First-principles data

Formula  Symmetry  Theory  T$_{D}$ [K]  experiment
spinel MnCr2S4  Fd-3m  HSEsol  399  -
chalcopyrite SnCdP$_{2}$  I$\bar{4}$2d  hybrid DFT (HSE06)  295  Debye temperature = 264 K (chalcopyrite)
Hg$_{2}$Pt  P4/mmm  HSEsol  184  Debye temperature = 167 K (tetragonal, from recoil-free fraction, two-phase HgPt + Hg2Pt sample, 199Hg Mössbauer spectroscopy)
sapphire (Al$_{2}$O$_{3}$)  -  hybrid DFT (HSE06)  1037  Debye temperature = 1030 K (hexagonal)
NiYC$_{2}$  Amm2  B3LYP  582  NiYC2 (Cm): Debye temperature = 620 K (polycrystal, calorimetric, relaxation calorimetry)
hcp Zn  P63/mmc  HSE06+D3  369  Debye temperature = 308 K (calorimetric, from low-temperature heat capacity)
tetragonal TlInTe2  I4/mcm  HSEsol  152  Debye temperature = 148 K (TlSe type)
α-Zr  -  B3LYP  322  Debye temperature = 291 K (compiled low-temperature limit)
AlNb$_{2}$C MAX phase  P6$_{3}$/mmc  r²SCANh  581  Debye temperature = 540 K (211 MAX phase, calorimetric)
NiLaC$_{2}$  Amm2  HSE06+D3  517  Debye temperature = 445 K (orthorhombic Amm2, calorimetric, low-temperature specific heat)
V2C  Pbcn  hybrid DFT (HSE06)  730  VC0.5 (alloy, orthorhombic, Pbcn): Debye temperature = 490 K (calorimetric)
Cr$_{2}$HgSe$_{4}$  Fd$\bar{3}$m  hybrid DFT (HSE06)  253  Debye temperature = 540 K (spinel, high temperature range)
rock-salt EuTe  Fm-3m  HSE06+D3  200  Debye temperature = 140 K (calorimetric, specific heat)
YAB (YAl$_{3}$B$_{4}$O$_{12}$)  R32  HSE06+D3  795  Debye temperature = 820 K (calorimetric, approximate value, from 1.5-25 K data, specific heat)
L12 Rh$_{3}$Hf  -  hybrid DFT (HSE06)  430  Debye temperature = 400 K (calorimetric, annealed 3 h at 1700 C)
FeTe$_{2}$O$_{5}$Br  P2$_{1}$/c  r²SCANh  243  -
spinel CdCr2Se4  Fd-3m  r²SCAN0  278  Debye temperature = 360 K (spinel, 90 K)
rhombohedral Bi$_{2}$Te$_{3}$  R$\bar{3}$m  r²SCAN0  132  Debye temperature = 155 K (rhombohedral)
A15 IrV$_{3}$  Pm$\bar{3}$n  HSEsol  537  Debye temperature = 445 K (A15)
cubic FeS$_{2}$  -  HSEsol  761  Debye temperature = 637 K (calorimetric, near 0 K, from T^3 law)
epsilon-FeSi  -  hybrid DFT (HSE06)  651  Debye temperature = 680 K (B20, from elastic constants)
gamma-Si$_{3}$N$_{4}$  -  PBE0  1337  Si3N4 (phase not stated): Debye temperature = 1248 K
zincblende GaAs  -  HSE06+D3  356  Debye temperature = 345 K (zincblende, 0 K, from elastic constants)
LiYF4  I41/a  hybrid DFT (HSE06)  436  -